DFT results

Calculations on AuAg [P4/mmm] with EAM (force field) yield a bulk modulus of 137 GPa.

Calculations on Cd$_{6}$Te$_{5}$Se [P31m] ((0001) biaxial strain, ε = +0.8%) with HSE06@PBE yield a computed band gap of 1.2 eV.

With MS2, we obtain for ordered PbHf$_{0.5}$Ti$_{0.5}$O$_{3}$ [R3m] a computed band gap of 2.8 eV.

With DFT-PBEsol, we obtain for ordered SrZr$_{0.5}$Ti$_{0.5}$O$_{3}$ [Amm2] (initial symmetry: Cm (No. 8)) an energy relative to the Amm2 structure of 0.00 meV/atom.

Calculations on Ba$_{2}$TiMnSb$_{4}$ [I$\bar{4}$m2] (+0.75% shear deformation between [110] and [001]) with MACE-MPA-0 (machine-learned potential) yield an energy relative to the unstrained cell of -0.886 meV/atom and a shear stress of 0.116 GPa.

With GW (G0W0 from PBE), we obtain for ordered LiTa$_{0.5}$Nb$_{0.5}$O$_{3}$ [R$\bar{3}$] a computed smallest direct gap of 4.186 eV.

Calculations on SnSi4Ge5 [R3m] (-0.8% uniaxial strain along [0001]) with DFT-PBEsol yield a density of states within about 0.2 eV of the Fermi level of 0.065 states/eV per atom, an energy relative to the unstrained cell of 0.673 meV/atom and a uniaxial stress, positive in tension of -1.146 GPa.

With MACE-MPA-0 (machine-learned potential), we obtain for Mn6Pt5Cu [Pmmm] (-0.8% biaxial strain in the (010) plane) an energy relative to the unstrained cell of 0.727 meV/atom and a mean in-plane stress, positive in tension of -0.995 GPa.

With rev-vdW-DF2, we obtain for WVSe$_{2}$Te$_{2}$ [P3m1] a net magnetic moment of 0.1 μB/atom.

Calculations on M-YNbO$_{4}$ with DFT-PBE yield a volume of 13 Å³/atom. Measurements on YNbO4 (C2/c) find a volume of 12.36 Å³/atom (diffraction).

Calculations on ordered EuSe$_{0.5}$Te$_{0.5}$ [P4/mmm] with PET-OMat-S (machine-learned potential) yield an elastic constant C44 of 17.52 GPa, a Poisson's ratio (Hill average) of 0.219, a longitudinal speed of sound in a polycrystal of 3.304 km/s, a transverse speed of sound in a polycrystal of 1.982 km/s and an elastic Debye temperature of 205.3 K.

With DFT-PBE, we obtain for Fe$_{2}$P [Fm$\bar{3}$m] (constrained to the Ir$_{2}$P lattice) a net magnetic moment of 1.0 μB/atom. Experimentally, unstrained Fe2P (hexagonal Fe2P type, P-62m) has a saturation moment per atom of 0.9567 μB (magnetisation).

With MEAM (force field), we obtain for delta-Pd$_{2}$Al$_{3}$ a volume of 15 Å³/atom.

Calculations on Pb$_{6}$SnTe$_{7}$ [R$\bar{3}$] with rSCAN (remark: doubtful) yield a mean electron effective mass of 0.14 m_e.

Calculations on YBiAl$_{2}$O$_{6}$ [R32] with DFT-PBEsol yield a computed smallest direct gap of 2.595 eV.

With rigid-ion Morse (force field), we obtain for zircon (ZrSiO$_{4}$) ((100) biaxial strain, ε = +0.5%) a volume of 11 Å³/atom. As measured, unstrained ZrSiO4 (I41/amd) has a volume of 10.88 Å³/atom (diffraction).

With DFT-PBEsol, we obtain for NbRu3O8 [Cmmm] a formation energy of -1.5 eV/atom.

Calculations on Hf4AlN3 [P63/mmc] (+1% biaxial strain in the (0001) plane) with DFT-PBE yield a volume of 14 Å³/atom.

Calculations on CaTiO$_{3}$ [Pm$\bar{3}$m] (constrained to the SrTiO$_{3}$ lattice) with DFT-PBE yield a computed band gap of 1.8 eV. Measurements on unstrained CaTiO3 (orthorhombic perovskite, Pnma) find a band gap of 3.62 eV (powder, 300 K, UV-vis diffuse reflectance).

With DFT-PBEsol, we obtain for La$_{2}$FeTiS$_{6}$ [Fm$\bar{3}$m] (remark: doubtful) a density of states within about 0.2 eV of the Fermi level of 0.245 states/eV per atom.

Calculations on ScIrSi$_{3}$ [I4mm] with SCAN yield a density of states within about 0.2 eV of the Fermi level of 0.278 states/eV per atom.

Calculations on Li$_{2}$Sn [Fm$\bar{3}$m] with vdW-DF-C09 yield a volume of 23 Å³/atom.

With vdW-DF-cx, we obtain for NaLaPb$_{2}$O$_{6}$ [Amm2] a volume of 16 Å³/atom.

With RPBE+D3, we obtain for Ga$_{3}$As$_{2}$Sb [C222] (remark: doubtful: it includes the strain energy of another functional's geometry) a formation energy of -0.3 eV/atom.